Calculated properties

1. t-HfO2, under biaxial strain of +0.5% in the (001) plane: PET-OMAD-S (machine-learned potential) average volume per atom 11.0 Å³/atom [lab value: unstrained HfO2 (P21/c): volume 11.53 Å³/atom (diffraction)]
2. Ac3Si (No. 194): PBEsol average volume per atom 32.5 Å³/atom
3. MoW3O12 (No. 25), under uniaxial strain of +2.4% in the [010] direction: PBE average volume per atom 14.5 Å³/atom
4. Ga5PAs4 (No. 82), under biaxial strain of +1.5% in the (001) plane: WC average volume per atom 22.9 Å³/atom
5. defect chalcopyrite Ga2HgS4, under biaxial strain of +1.5% in the (001) plane: MACE-MPA-0 (machine-learned potential) average volume per atom 24.2 Å³/atom [lab value: unstrained Ga2HgS4 (I-4): volume 22.21 Å³/atom (diffraction)]
6. In2CS (No. 160): LDA average volume per atom 19.8 Å³/atom
7. HgCdTe2 (No. 115), under uniaxial strain of -1% in the [100] direction: Stillinger-Weber (force field) average volume per atom 33.7 Å³/atom
8. ZrHf3O8 (No. 1): SevenNet-l3i5 (machine-learned potential) average volume per atom 11.8 Å³/atom
9. α-W: PBE average volume per atom 16.1 Å³/atom [lab value: volume 15.85 Å³/atom (298 K, diffraction)]
10. TaOS (No. 31), under an applied pressure of 3 GPa: PBEsol average volume per atom 14.9 Å³/atom
11. MgGd2Ge2 (P4/mbm), +0.75% uniaxial strain along [001]: MACE-MPA-0 (machine-learned potential) average volume per atom 23.3 Å³/atom [lab value: unstrained MgGd2Ge2 (P4/mbm): volume 22.77 Å³/atom (diffraction)]
12. HgO (No. 154), under uniaxial strain of +0.75% in the [1-100] direction: r²SCAN+D3(BJ)-ATM average volume per atom 16.5 Å³/atom [lab value: unstrained HgO (Imm2): volume 16.13 Å³/atom (diffraction)]
13. Cu3InO2 (No. 166): PBE+D3(BJ) average volume per atom 15.9 Å³/atom
14. RbCa2AsSe (I-4m2): BLYP average volume per atom 42.9 Å³/atom
15. LaNi2Ge2 (I4/mmm): PBEsol average volume per atom 16.9 Å³/atom
16. 2H-SnS2 (P-3m1): LDA average volume per atom 21.4 Å³/atom